Computed values

At the r²SCAN+rVV10 level, Ag₁₆Se₈Sn₇Te₁₆W (Pm, no. 6) shows a heat of formation of -0.1 eV atom⁻¹.

At the r²SCANh level, AsIr₆O₃₆Sc₁₇ (P1, no. 1) shows a heat of formation of -2.9 eV atom⁻¹.

According to PBEsol, AsSc₄Te₃ (Cmmm, no. 65) has a heat of formation of -1.3 eV atom⁻¹.

At the HSE06 level, zircon-type calcium chromate shows a heat of formation of -2.2 eV atom⁻¹. When it is measured, the formation enthalpy is -1402 kJ/mol (powder, 298 K, solid/gas equilibrium).

According to r²SCAN, Hf₃Zn₃O (hafnium zinc oxide) (Fd3̄m, no. 227) has a heat of formation of -1.0 eV atom⁻¹.

At the r²SCAN+rVV10 level, intermetallic TiWRe₂ (Fm3̄m, no. 225) shows a heat of formation of -0.4 eV atom⁻¹.

According to r²SCANh, Ca₈Ge₇O₂₄P (P1̄, no. 2) has a heat of formation of -2.4 eV atom⁻¹.

At the r²SCAN+rVV10 level, intermetallic KCo₂In₉ (P6/mmm, no. 191) shows a heat of formation of -0.1 eV atom⁻¹.

At the r²SCAN level, Y4CO3 (P2/c) shows a heat of formation of -2.6 eV atom⁻¹.

According to r²SCAN, MoP₄ (molybdenum tetraphosphide) (C2/c, no. 15) has a heat of formation of -0.4 eV atom⁻¹.

According to r²SCAN, BaGe₃O₉Si (P6̄c2, no. 188) has a heat of formation of -2.3 eV atom⁻¹.

According to r²SCAN+U, MnW7(P2O7)8 (P-1) has a heat of formation of -2.3 eV atom⁻¹.

According to r²SCAN, ScZrS₂ (scandium zirconium sulfide) (R3̄m, no. 166) (no spin) has a heat of formation of -1.8 eV atom⁻¹.

According to r²SCAN+rVV10, intermetallic Hf₂TcPd (Fm3̄m, no. 225) has a heat of formation of -0.6 eV atom⁻¹.

According to HSE06, GaGe₂LaO₇ (P2₁/c, no. 14) has a heat of formation of -2.3 eV atom⁻¹.

At the r²SCAN level, Co₄Zn₂GaGe (cobalt zinc gallium germanide) (R3̄m, no. 166) shows a heat of formation of -0.1 eV atom⁻¹.